magnesium chromate(VI) (MgCrO₄) (Cmcm)
functional: PBEsol, quasi-harmonic to first order
mean linear thermal expansion at 300 K by PBEsol: 11.1 10⁻⁶/K
mean linear thermal expansion from 300 to 1000 K by PBEsol: 12.9 10⁻⁶/K
mean Grüneisen parameter at 300 K by PBEsol: 0.82

LiNi3F12 (R3)
functional: r2SCAN+U
largest atomic moment: 2.19 μB
magnetisation: 0.21 T

AuIr₂Ho₆ (P6̄)
functional: r²SCAN
volume: 24.2 Å³/atom

MnI2 (P-3m1)
functional: HSE06+D3
volume: 31.9 Å³/atom

SnNiLi (P6₃/mmc)
functional: a learned potential, on a structure that the potential relaxed and DFT didn't
volume by a learned potential, on a structure that it relaxed and DFT didn't: 15.01 Å³ per atom
formation energy by a learned potential, on a structure that it relaxed and DFT didn't: -0.354 eV per atom
energy above rivals by a learned potential, on a structure that it relaxed and DFT didn't: 27 meV per atom

thallium indium sulfide (TlInS₂) (I4̄m2)
functional: HSEsol
calculated least direct gap: 2.40 eV
density: 6.29 g/cm³
expt.: TlInS2 (monoclinic layered, C2/c): smallest direct gap = 2.28 eV (300 K, optical measurements)

cubic calcium zirconium hexafluoride
functional: HSE06
net magnetic moment: 0.00 μB/atom

Be₂LiNa₂F₇ (P4̄2₁m)
functional: r²SCAN
density: 2.49 g/cm³
energy above competing phases: 4 meV/atom
cohesive energy: 4.77 eV/atom

NbSrS₂ (R3̄m)
functional: r²SCAN
formation energy: -1.48 eV/atom

FeRb₃O₃ (C2/m)
functional: r2SCAN+rVV10
largest atomic moment: 3.51 μB
magnetisation: 0.00 T
lead of parallel spins over the best other order: -91 meV per magnetic atom

CsCo2F7 (Pmc21)
functional: r2SCAN+U fit to orders
magnon bandwidth by the fit to orders: 70 meV
Curie-Weiss temperature by the fit to orders: -563 K
magnon speed by the fit to orders: 25.2 km/s
mean-field Néel temperature by the fit to orders: 543 K

BaFeRhAs2 (I-4m2)
functional: r²SCAN
net magnetic moment: 0.00 μB/atom

TaBS (R3m)
functional: r2SCAN+rVV10
volume: 13.9 Å³/atom

Ni₂BaGe₂ (Pnma)
functional: r2SCAN+rVV10
net magnetic moment: 0.00 μB/atom

AlPd₁₀Fe (P3m1)
functional: r²SCAN
volume: 14.6 Å³/atom

MoLa₃N₅ (I4/mcm)
functional: r2SCAN+rVV10
net magnetic moment: 0.00 μB/atom